Simulation summary

According to Boltzmann equation in PET-MAD, on a structure that the potential relaxed and DFT didn't, Sc2Si2O7 (C2/m) (temperature: 300) has a proportion of lattice thermal conductivity due to interband phonon tunnelling at 300 K (Boltzmann transport, machine-learned interatomic potential) of 4.11 %, a Γ_4ph/Γ_total of heat-carrying modes (300 K, BTE, ML potential) of 10.2 %, a Λ at κ_cum/κL = 0.5 (MLP-based phonon BTE, 300 K) of 41.0 nm, a BTE-calculated a-axis lattice thermal conductivity κL at T = 300 K using a machine learning potential (MLP) of 10.54 W/mK, a phononic thermal conductivity κph parallel to the crystallographic b axis at 300 K from the BTE with a machine learning potential (MLP) of 9.11 W/mK and a c-axis lattice thermal conductivity at 300 K from the Boltzmann transport equation with a machine-learned potential of 10.83 W/mK. Experiment gives it a thermal conductivity of 9.3 W/(m K) (polycrystal, 295 K, steady-state thermoreflectance).
At the TASK level, hexagonal GaSi4As (P6_3mc) shows a calculated min. direct gap minus Eg (TASK mGGA) of 0.64 eV.
According to r²SCAN+rVV10, monoclinic (OF2)(SF6) (Cm) has a cell volume per atom of 13 Å3/atom.
According to HSE06, orthorhombic RbLi2I3 (Imm2) has a calculated minimum direct band gap of 4.74 eV.